Calculated properties

## NiRhAl intermetallic (P3m1, trigonal)
r2SCAN results
cell volume per atom: 12.7 Å³ per atom

## antifluorite Mg2Si, -2.25% biaxial strain in the (001) plane, other dimensions held
SevenNet-l3i5 (machine-learned potential) results
min. optical phonon freq. at Γ (imag. as negative): 207.5 cm^-1

## AlBN2 (P3m1, trigonal), +2.4% biaxial strain in the (10-10) plane
PBE results
cell volume per atom: 8.6 Å³ per atom

## B4 MgSe
PBEsol results
polycrystalline transverse sound velocity: 2.101 km s⁻¹
Debye temperature from elastic constants: 237.3 K

## Mo3Ag (Pm-3n)
MACE-MPA-0 (machine-learned potential) results
ΔE_f: 0.37 eV atom⁻¹

## NaCl-type CaSe
r2SCAN results
cell volume per atom: 26.2 Å³ per atom

## β-cristobalite SiO2 (I-42d, tetragonal)
PBEsol results
effective mass of electrons: 0.55 m₀
observed: SiO2 (amorphous): electron mass 0.5 m_e (film, tunnelling effective mass, thermally grown thin oxide, Fowler-Nordheim tunnelling)

## lithium oxide (Li2O) (Fm-3m, cubic)
r2SCAN results
remark: doubtful
hole eff. mass (directional harmonic avg.): 1.398 m₀

## Zr2Ni intermetallic (I4/mcm, tetragonal), at 6 GPa
r2SCAN results
cell volume per atom: 17.5 Å³ per atom
observed: Zr2Ni (I4/mcm) at ambient pressure: volume 18.32 Å³/atom (diffraction)

## tantalum titanium tungsten carbide (TaTiWC3) (I4mm, tetragonal)
MS2 results
average DOS within approximately ±0.2 eV of the Fermi level: 0.298 states/eV per atom

## cubic Li2S, -1% uniaxial strain along [111]
r2SCAN results
calculated band-gap energy: 3.83 eV

## ordered Mg0.5Cd0.5Ag (Fm-3m, cubic), on the lattice of MgAg2Zn
PBEsol results
mean distance to the closest neighbouring atom: 2.761 Å
mean bond length between the Cd site and its 8 nearest neighbours: 2.761 Å